DFT results

According to r2SCAN meta-GGA, LaBi5Al2O12 (Cm) has an energy of formation of -2.10 eV/atom. According to DFT (PBEsol), orthorhombic Cu3TaAs2I2 (No. 35) (at 1.5 GPa) has a longest distance from As to its first shell of neighbours of 2.468 Å and a change in volume of -4.302 %. At the B3PW91 level, trigonal Ge3Si (No. 156) shows a calculated band gap of 1.13 eV. According to r2SCAN+rVV10, rhombohedral DyAlO3 (No. 167) has a largest spin moment on one atom of 4.841 μB. In the lab, DyAlO3 (orthorhombic perovskite, Pnma) shows an ordered moment of 9.2 μB (for Dy). According to r2SCAN+D3(BJ), rhombohedral Pb2CGe (No. 160) (remark: doubtful: it includes the strain energy of another functional's geometry) has an energy of formation of 0.99 eV/atom. According to MACE-MPA-0 (machine-learned potential), trigonal Cd2ZnS3 (No. 156) (remark: without LO-TO splitting) has a top optical phonon of 302 cm-1. At the MACE-MPA-0 (machine-learned potential) level, orthorhombic Nb2AsP (No. 44) (+0.8% biaxial strain in the (001) plane) shows a volume of 16.6 Å³/atom. According to DFT (PBE), tetragonal BaCdBiF (No. 129) (+1% uniaxial strain along [001]) has a lattice constant a of 4.697 Å, a lattice constant c of 10.07 Å, a density of 7.138 g/cm³, a mean distance to the nearest neighbour of 2.880 Å, a shortest distance from Cd to its first shell of neighbours of 3.036 Å and a longest distance from Cd to its first shell of neighbours of 3.321 Å. At the DFT (PBE) level, cubic perovskite RbPbI3 (remark: doubtful) shows a mean electronic relative permittivity of 5.262 and a long-wavelength refractive index (mean over directions) of 2.294. Experimentally, RbPbI3 (Pnma) has an electronic permittivity of 4.82 (film, refractive index from interference). At the SevenNet-l3i5 (machine-learned potential) level, SiTeO4 (Cmmm) shows a lowest optical phonon at the zone centre (negative if imaginary) of 96.30 cm⁻¹. At the DFT (PBE) level, monoclinic Fe2Pt3Ni3 (No. 12) (+1% biaxial strain in the (001) plane) shows a density of states within about 0.2 eV of the Fermi level of 1.070 states/eV per atom, a spin polarisation near the Fermi level of -56.07 %, a largest spin moment on one atom of 2.828 μB, an energy relative to the unstrained cell of 2.866 meV/atom and a mean in-plane stress, positive in tension of 3.519 GPa. According to DFT (PBE), tetragonal YSc2AlN4 (No. 139) has a volume of 11.8 Å³/atom. According to MS2, cubic MgAl (No. 227) (remark: doubtful) has an energy relative to the R-3m order of 11.78 meV/atom. At the DFT (PBE) level, hcp Ru shows a lattice constant a of 2.722 Å, a lattice constant c of 4.290 Å, a density of 12.20 g/cm³, a mean distance to the nearest neighbour of 2.659 Å, a shortest distance from Ru to its first shell of neighbours of 2.659 Å and a longest distance from Ru to its first shell of neighbours of 2.722 Å. In experiments on it, a = 2.706, c = 4.282 Å (hcp, 293 K) and the density is 12370 kg/m³ (293 K). According to DFT (PBE), orthorhombic VWSi4 (No. 38) has a density of states within about 0.2 eV of the Fermi level of 0.668 states/eV per atom, a spin polarisation near the Fermi level of -9.77 % and a largest spin moment on one atom of 0.436 μB. According to HSE03, rhombohedral Mg2CdZnO4 (No. 160) has a calculated band gap of 2.69 eV. According to PBE+U, cubic Ni3PF12 (No. 229) has a largest spin moment on one atom of 1.720 μB. According to DFT (PBEsol), tetragonal WMoO6 (No. 139) (at 7.5 GPa) has a lattice constant a of 5.319 Å, a lattice constant c of 15.06 Å, a density of 5.861 g/cm³ and a mean distance to the nearest neighbour of 1.867 Å. According to revPBE, SbTe4 (P4/mcc) (-2.25% biaxial strain in the (001) plane, other dimensions held) (remark: doubtful) has a density of states within about 0.2 eV of the Fermi level of 0.309 states/eV per atom. According to r2SCAN+D3(BJ), trigonal In4Ga4SSe7 (No. 156) (+1.5% biaxial strain in the (0001) plane, other dimensions held) has a hole mass (harmonic mean over directions) of 0.397 m_e, an energy relative to the unstrained cell of 3.669 meV/atom and a mean in-plane stress, positive in tension of 1.536 GPa. According to DFT (PBE), L12 PtNi3 (No. 221) (on the lattice of MnNi3) has a density of states within about 0.2 eV of the Fermi level of 1.577 states/eV per atom, a spin polarisation near the Fermi level of -61.38 %, a shear modulus (Hill average) of 114.7 GPa, a Young's modulus (Hill average) of 304.2 GPa, an elastic constant C11 of 380.9 GPa and an elastic constant C12 of 245.8 GPa. According to DFT (PBEsol), α-NaS (No. 189) has a volume of 22.0 Å³/atom. In experiments on NaS (R-3m), the volume is 26.23 Å³/atom (diffraction). At the B3LYP level, tetragonal AgCd2CCl (No. 123) (+2.25% shear strain between [100] and [001]) shows a calculated smallest direct gap of 2.025 eV. At the r2SCAN+D4 level, hexagonal CuInS2 (No. 194) shows an energy of formation of -0.57 eV/atom. In the lab, CuInS2 (I-42d) shows a formation enthalpy of -221.7 kJ/mol, or -0.5744 eV/atom.